First-principles data

tetragonal PbCdO2 [#99], on the lattice of PbZnO2 | DFT-LDA | theoretical min. direct gap: 1.195 eV
BiMnS3 [C2/m], +2.25% biaxial strain in the (010) plane, other dimensions held | rev-vdW-DF2 | theoretical min. direct gap: 0.701 eV
rock-salt NaF [Fm-3m] | HSE06@PBE | theoretical min. direct gap: 8.534 eV; vs measured: band gap = 11.6 eV (NaCl structure)
InCu7O4 [C2/m], +3.6% biaxial strain in the (001) plane, other dimensions held | optB86b-vdW | theoretical min. direct gap: 0.884 eV
CuPt-ordered Ga2PAs [#160], +2.4% uniaxial strain along [0001], other dimensions held | r²SCAN | theoretical min. direct gap: 0.981 eV; vs measured: GaP0.5As0.5 (alloy, F-43m): smallest direct gap = 2.04 eV (polycrystal, 1e+17 carriers per cm³, 300 K, electroreflectance)
orthorhombic SnGeSi2O8 [#35], -3% uniaxial strain along [100] | HSE06@PBE | theoretical min. direct gap: 4.183 eV
hexagonal LiNa2CuSe2 [#187], -0.5% biaxial strain in the (0001) plane | PBEsol0 | theoretical min. direct gap: 2.157 eV
cubic GeTe [#225] | HSE | theoretical min. direct gap: 0.490 eV
Hf2Zr3O10 [R-3m], -3% uniaxial strain along [0001] | GGA-PBE | theoretical min. direct gap: 3.701 eV
zinc-blende BeS [F-43m] | HSE06@PBE | theoretical min. direct gap: 6.835 eV
In2GaAlN4 [P3m1] | HSE06@PBE | theoretical min. direct gap: 1.384 eV
monoclinic Sn3GeSi3 [#8], +2.25% shear strain between [001] and [010] | r²SCAN (remark: doubtful: the gap is so narrow that the bands may be crossed or inverted) | theoretical min. direct gap: 0.337 eV
GeSi5N8 [Pm] | PW91 | theoretical min. direct gap: 4.101 eV
β-GaAlO3 [C2/m], -1.2% biaxial strain in the (010) plane | HSE06@PBE | theoretical min. direct gap: 4.964 eV; vs measured: GaAlO3 (alloy, R-3c): band gap = 6.45 eV (film, XPS energy-loss onset)
Ta3VO10 [Pm], at 5 GPa | HSE | theoretical min. direct gap: 3.196 eV
rhombohedral Pb2SSe [#166], +3% biaxial strain in the (0001) plane | HSE | theoretical min. direct gap: 0.768 eV; vs measured: unstrained PbS0.5Se0.5 (alloy, Fm-3m): band gap = 0.33 eV (300 K)